BN (P-6m2)
functional: rev-vdW-DF2
theoretical VBM–CBM gap: 4.29 eV
experiment: optical gap = 6.04 eV (deep-UV cryogenic micro-photoluminescence of the exciton)

B1 zinc oxide
functional: PBEsol
remark: doubtful
unit cell dimension a: 4.274 Å
experiment: a = 4.28 Å (rock salt, high-pressure allotrope)

Ba4BiSb (I4mm), (100) surface, 8.0 Å film
functional: PBE
mean nearest-neighbor separation: 3.578 Å
slab thickness between the outermost nuclei: 6.790 Å
separation of the closest pair of atoms: 3.379 Å

ordered Hf0.75Ti0.25C (R-3m, #166), P_C (next to 3 Hf and 3 Ti), 1 in every 16 substituted
functional: PBEsol
remark: doubtful: it includes the strain energy of another functional's geometry
substitutional energy: 0.20 eV